[DFT-PBE] B4N3P (Cm, #8), +0.75% isotropic strain within the (001) plane: calculated Eg (direct) = 2.229 eV
[DFT-PBE] AlFe2Mo (I4/mmm, #139): net spin moment = 0.00 μB per atom
[Stillinger-Weber (force field)] Cd2STe (R3m, #160), +3% [1-100] uniaxial strain, lateral dimensions fixed: energy difference ΔE with respect to the unstrained lattice = 6.706 meV/atom, σ_uniaxial (tensile > 0) = 2.461 GPa
[DFT-PBEsol] B4N3As (Pmm2, #25), +1% isotropic strain within the (100) plane: electronic density of states near the Fermi level (within about 0.2 eV) = 0.062 states/eV per atom, energy difference ΔE with respect to the unstrained lattice = 2.772 meV/atom, mean in-plane normal stress in the tension-positive convention = 6.091 GPa
[DFT-PBEsol] Ag2K2SeTe (P4mm, #99), +2% isotropic strain within the (001) plane: cell parameter a = 4.666 angstrom, c-axis length = 7.603 angstrom, D_calc = 5.021 g/cc, nearest-neighbor distance averaged over all atoms = 3.005 angstrom, shortest center-to-vertex distance in the Se coordination polyhedron = 2.809 angstrom, distance from selenium to the furthest atom in its first coordination sphere = 2.809 angstrom
[SevenNet-l3i5 (machine-learned potential)] Pb3Si2C (I-4m2, #119): K0 = 62 GPa
[DFT-PBE] SnSSe, sheet: average in-plane Young's modulus of the sheet = 59.21 N/m
[DFT-PBEsol] Ni2RhFe (P3m1, #156): electronic density of states near the Fermi level (within about 0.2 eV) = 1.563 states/eV per atom, mean Fermi velocity ⟨vF⟩ = 2.073 10⁵ m/s, spin polarisation near the Fermi level = -37.63 %, largest single-site spin moment (m_max) = 2.686 μB
[DFT-PBEsol] Zn2Na2CSe (P4mm, #99): cell parameter a = 3.840 angstrom, c-axis length = 7.116 angstrom, D_calc = 4.237 g/cc, nearest-neighbor distance averaged over all atoms = 2.448 angstrom, shortest center-to-vertex distance in the Se coordination polyhedron = 2.795 angstrom, distance from selenium to the furthest atom in its first coordination sphere = 2.867 angstrom
[DFT-PBE] Mg2NiCu (P63mc): cell parameter a = 4.366 angstrom, c-axis length = 7.616 angstrom
[HSE06@PBE] GaAlO3 (Cm), -1% biaxial strain in the (010) plane: calculated Eg (direct) = 4.972 eV; vs measured: GaAlO3 (alloy, R-3c): band gap 6.45 eV (film, XPS energy-loss onset)
[DFT-PBE] SnGeO4 (I-4, #82): frequency of the lowest Γ-point optical mode (negative values denote imaginary frequencies) = 120.2 cm-1, orientationally averaged electronic relative permittivity εr,∞ = 2.922, mean long-wavelength refractive index = 1.710, optical birefringence (extraordinary minus ordinary) = 0.015
[WC] α-ditungsten carbide (P-3m1, #164): electronic density of states near the Fermi level (within about 0.2 eV) = 0.467 states/eV per atom, mean Fermi velocity ⟨vF⟩ = 6.900 10⁵ m/s
[GW (G₀W₀@PBE)] Al3P2As (I-4m2): calculated band gap Eg = 2.19 eV
[LAK] MoNi2 (P63/mmc, #194) (remark: doubtful: it includes the strain energy of another functional's geometry): enthalpy of formation = 0.12 eV atom⁻¹
[MACE-MPA-0 (machine-learned potential)] LaLuO3 (lanthanum lutetium oxide) (C2/m, #12): cell volume per atom = 14.8 Å³ per atom